Computed values

| Crystal | Space group | Case | Method | Remark | Result | experiment |
|---|---|---|---|---|---|---|
| PbZnSe₂ | R3m | - | PBEsol | - | volume per atom 29.1 Å3/atom | - |
| SnIn₂Te₄ | I4̄m2 | - | LDA | doubtful: it includes the strain energy of another functional's geometry | formation enthalpy -0.15 eV atom⁻¹ | - |
| L10 FeNi | - | -1% strain applied along the [110] axis | LDA | - | volume per atom 10.3 Å3/atom | unstrained FeNi (P4/mmm): volume = 11.49 Å³/atom (diffraction) |
| Pt₂NiCu₃ | Cm | -2% biaxial strain parallel to (001) | PBEsol | - | elastic strain energy 13.41 meV atom⁻¹; mean in-plane stress (negative in compression) -8.769 GPa | - |
| Na₂Li₂SSe | R3m | - | SevenNet-0 (machine-learned potential) | without LO-TO splitting | highest Γ-point phonon frequency 275 1/cm | - |
| In₂AlSb₃ | I4̄m2 | - | PBE | - | K_0 39 GPa | - |
| CoCuAl₄O₈ | F4̄3m | - | MACE-MPA-0 (machine-learned potential) | without LO-TO splitting | highest Γ-point phonon frequency 711 1/cm | - |
| BaAu₂ | P6/mmm | - | PBEsol | - | volume per atom 26.9 Å3/atom | volume = 27.44 Å³/atom (diffraction) |
| LiC | Immm | +1% biaxial strain parallel to (010) | PBEsol+D3(BJ) | - | m_h* (harmonic average over directions) 1.596 mₑ; elastic strain energy 0.740 meV atom⁻¹; mean in-plane stress (negative in compression) 1.054 GPa | - |
| TiMoCo | Ima2 | +2.4% biaxial strain in the (100) plane, other dimensions held | RPBE | - | average DOS within approximately ±0.2 eV of the Fermi level 1.111 states/eV per atom | - |
| AuGa | P3m1 | - | PBE | - | volume per atom 18.5 Å3/atom | AuGa (Pnma): volume = 17.14 Å³/atom (diffraction) |
| K2HfF6 | C2/c | -1% biaxial strain in the (001) plane | HSE06@PBE | - | calculated direct gap E_g,dir 9.212 eV | - |
| β-silicon carbide | - | +1% biaxial strain parallel to (001) | PBE | - | elastic strain energy 2.776 meV atom⁻¹; mean in-plane stress (negative in compression) 4.198 GPa | - |
| PtSe₂ (platinum diselenide) | - | 2D form, in-plane ε_xx = ε_yy = +3% | PBE | - | ionization potential (IP) 5.66 eV | - |
| PbSi₆C₇ | I4̄m2 | - | PBE | - | formation enthalpy 0.06 eV atom⁻¹ | - |
| AuInO2 | R-3m | on the lattice of AgInO2 | PBEsol+D3(BJ) | - | average DOS within approximately ±0.2 eV of the Fermi level 0.182 states/eV per atom; Fermi-surface average of v_F 2.041 10⁵ m/s | - |